Computed values

Experiment gives Cd2CaSb2 (P-3m1) a volume of 28.44 Å³/atom (diffraction). When Cd2CaSb2 (C2/m) is calculated with DFT (LDA), the volume is 26.6 Å³ per atom. When Au2Cs6IBr3 (C2) is calculated with PET-MAD-S 1.6+D3(BJ) (machine-learned potential), the volume is 48.2 Å³ per atom. When Al2Se2Te (I4_1md) is calculated with PET-OMat-S (machine-learned potential), the volume is 29.8 Å³ per atom. When WCo2Si2 (Fmmm) is calculated with mBEEF, the density of states within about 0.4 eV of the Fermi level is 0.619 states/eV per atom. Measurements on Zn (P63/mmc) find a volume of 15.21 Å³/atom (diffraction). We ran DFT-HSE06 on fcc Zn and found that its volume is 15.2 Å³ per atom. When SiO2 (C2221) is measured, a = 5.034, b = 8.755, c = 8.212 Å (diffraction, on the paper's own axes). When unstrained SiO2 (α-tridymite, C2221) is measured, the density is 2.26 g/cm³. When orthorhombic tridymite (SiO2) (C222_1) (+1% biaxial strain in the (100) plane) is calculated with DFT-HSE06, the lattice constant a is 5.058 Å, the lattice constant b is 8.946 Å, the lattice constant c is 8.431 Å, the density is 2.092 g/cm³, the mean distance to the nearest neighbour is 1.607 Å and the shortest distance from Si to its first shell of neighbours is 1.604 Å. When SnNi2Sb (P-6m2) is calculated with MACE-MPA-0 (machine-learned potential), the lowest optical phonon at the zone centre (negative if imaginary) is 127.0 cm⁻¹. We ran DFT-PBEsol on SnMg2S3O (Cm) and found that its mean electron effective mass is 0.23 electron masses. We ran DFT-PBEsol on SnIn4O8 (C2/m) and found that its mean electron effective mass is 0.21 electron masses. We ran DFT-HSE06 on TiOs2Pb (Fm-3m) (remark: doubtful) and found that its theoretical band gap is 0.53 eV. Measurements on unstrained VYO4 (I41/amd) find a volume of 13.28 Å³/atom (diffraction). When zircon-type VYO4 (+0.5% uniaxial strain along [001]) is calculated with PET-OMAD-S (machine-learned potential), the volume is 13.2 Å³ per atom. We ran PET-OMat-S (machine-learned potential) on Ta3Nb2 (C2/m) and found that its formation energy is 0.00 eV per atom. When Sn4AuAg (P4/mmm) is calculated with DFT-PBEsol, the density of states within about 0.2 eV of the Fermi level is 0.568 states/eV per atom, the Drude plasma energy (mean over directions) is 7.524 eV, the Drude plasma energy (in the basal plane) is 7.408 eV, the Drude plasma energy (along c) is 7.749 eV, the resistivity times mean free path, ρλ (mean over directions) is 9.190 10⁻¹⁶ Ω m² and the resistivity times mean free path, ρλ (in the basal plane) is 9.254 10⁻¹⁶ Ω m². When PtSSe (C2/m) (+1.2% biaxial strain in the (100) plane) is calculated with r2SCAN+D3(BJ)-ATM+SOC, the energy relative to the unstrained cell is 3.765 meV/atom and the mean in-plane stress, positive in tension is 2.311 GPa. We ran DFT-r2SCAN on CaRbCsBrI3 (Imm2) and found that its formation energy is -2.03 eV per atom. We ran HISS on ZnCu2Br4 (P-42m) (at 1.5 GPa) and found that its volume is 24.6 Å³ per atom. When Sn3AlRu4 (Im-3m) is calculated with DFT-PBEsol, the longitudinal speed of sound in a polycrystal is 5.573 km/s, the transverse speed of sound in a polycrystal is 2.966 km/s and the elastic Debye temperature is 395.8 K. We ran DFT-r2SCAN on SnSrBa (F-43m) and found that its volume is 46.5 Å³ per atom. When Zn3InAu2 (P-4m2) is calculated with MACE-MPA-0 (machine-learned potential), the shear modulus (Hill average) is 4.19 GPa, the Young's modulus (Hill average) is 12.30 GPa, the elastic constant C11 is 76.74 GPa, the elastic constant C12 is 52.12 GPa, the elastic constant C13 is 61.01 GPa and the elastic constant C33 is 68.03 GPa. We ran DFT-r2SCAN on LuSbO4 (I4_1/a) and found that its static dielectric constant is 30.6. When CaTe (P6_3/mmc) (+1% uniaxial strain along [1-100]) is calculated with DFT-r2SCAN, the energy relative to the unstrained cell is 0.546 meV/atom and the uniaxial stress, positive in tension is 0.555 GPa. When CdMg2Se2Te (Cmc2_1) (-2% uniaxial strain along [100]) is calculated with WC, the theoretical band gap is 1.78 eV. When PdAuIn2 (P-3m1) (+3% biaxial strain in the (0001) plane) is calculated with DFT-HSE06, the density of states within about 0.2 eV of the Fermi level is 0.359 states/eV per atom, the mean Fermi velocity is 10.63 10⁵ m/s, the energy relative to the unstrained cell is 17.03 meV/atom and the mean in-plane stress, positive in tension is 4.106 GPa. We ran SevenNet-l3i5+D3(BJ) (machine-learned potential) on GaIn4P2Sb3 (R3m) (+1% biaxial strain in the (0001) plane) and found that its volume is 30.1 Å³ per atom.